First-principles data

## Li2CuAl3O6 (C2/m)
DFT-PBE results
length of lattice vector a: 11.21 Å
lattice parameter b: 2.893 Å
c lattice constant: 7.482 Å
crystallographic density D_x: 3.779 g/cm3
mean nearest-neighbour distance: 1.909 Å
lattice angle β of the conventional cell: 112.9 degrees

## MgPbS2 (Pmmn, no. 59), -2% uniaxial strain along [100]
DFT-PBEsol results
length of lattice vector a: 3.763 Å
lattice parameter b: 5.701 Å
c lattice constant: 8.034 Å
crystallographic density D_x: 5.696 g/cm3
mean nearest-neighbour distance: 2.640 Å
shortest bond length from S to its first coordination sphere: 2.571 Å

## NaLaZr2O6 (I-42m), -1.5% biaxial strain in the (001) plane
DFT-PBE results
length of lattice vector a: 5.649 Å
c lattice constant: 8.471 Å
crystallographic density D_x: 5.410 g/cm3
mean nearest-neighbour distance: 2.184 Å
shortest bond length from Na to its first coordination sphere: 2.682 Å
distance from sodium to the furthest atom in its first coordination sphere: 2.824 Å

## Co (cobalt) (Im-3m, no. 229)
DFT-PBEsol results
length of lattice vector a: 2.767 Å
crystallographic density D_x: 9.243 g/cm3
mean nearest-neighbour distance: 2.396 Å
shortest interatomic distance involving Co: 2.396 Å
experimental value: a = 2.82 Å (bcc); Co (α): density = 8.9 g/cm³ (293 K)

## FeNiZnSn (P4mm, no. 99)
DFT-PBE results
length of lattice vector a: 3.012 Å
c lattice constant: 6.416 Å
crystallographic density D_x: 8.518 g/cm3
mean nearest-neighbour distance: 2.596 Å

## Ni4Pt2Si3 (Amm2, no. 38)
DFT-PBE results
length of lattice vector a: 3.319 Å
lattice parameter b: 11.06 Å
c lattice constant: 6.258 Å
crystallographic density D_x: 10.25 g/cm3
mean nearest-neighbour distance: 2.340 Å
shortest bond length from Pt to its first coordination sphere: 2.352 Å

## MgZnSe2 (R3m), +1.5% biaxial strain in the (0001) plane
DFT (LDA) results
length of lattice vector a: 4.101 Å
c lattice constant: 19.72 Å
crystallographic density D_x: 4.294 g/cm3
mean nearest-neighbour distance: 2.460 Å
shortest bond length from Mg to its first coordination sphere: 2.522 Å
distance from magnesium to the furthest atom in its first coordination sphere: 2.555 Å

## CuGeO2 (P4/nmm, no. 129)
rev-vdW-DF2 results
length of lattice vector a: 3.742 Å
c lattice constant: 7.669 Å
crystallographic density D_x: 5.202 g/cm3
mean nearest-neighbour distance: 1.968 Å

## LuAlO3 (LuAP) (R3m, no. 160), -2% biaxial strain in the (0001) plane
DFT-PBE results
length of lattice vector a: 3.315 Å
c lattice constant: 18.05 Å
crystallographic density D_x: 7.246 g/cm3
mean nearest-neighbour distance: 1.951 Å
shortest bond length from O to its first coordination sphere: 1.877 Å
distance from oxygen to the furthest atom in its first coordination sphere: 1.916 Å
experimental value: unstrained LuAlO3 (perovskite, Pnma): density = 8.3 g/cm³ (single crystal, Ce-activated)

## Mn2P (dimanganese phosphide) (P-62m, no. 189), spins ferromagnetic
DFT-PBE results
length of lattice vector a: 6.086 Å
c lattice constant: 3.269 Å
crystallographic density D_x: 6.692 g/cm3
mean nearest-neighbour distance: 2.326 Å
experimental value: Mn2P (P-62m): a = 6.081, c = 3.46 Å (Guinier X-ray powder diffraction), density = 6.333 g/cm³ (X-ray)

## ordered GeSe0.5Te0.5 (P4/mmm, no. 123)
DFT-r2SCAN results
length of lattice vector a: 4.105 Å
c lattice constant: 5.807 Å
crystallographic density D_x: 5.970 g/cm3
mean nearest-neighbour distance: 2.903 Å
shortest bond length from Te to its first coordination sphere: 2.903 Å
distance from tellurium to the furthest atom in its first coordination sphere: 2.903 Å

## ZnGaAlSe4 (I-4), at 2 GPa
DFT-r2SCAN results
length of lattice vector a: 5.484 Å
c lattice constant: 10.81 Å
crystallographic density D_x: 4.880 g/cm3
mean nearest-neighbour distance: 2.397 Å
shortest bond length from Al to its first coordination sphere: 2.386 Å
distance from aluminum to the furthest atom in its first coordination sphere: 2.386 Å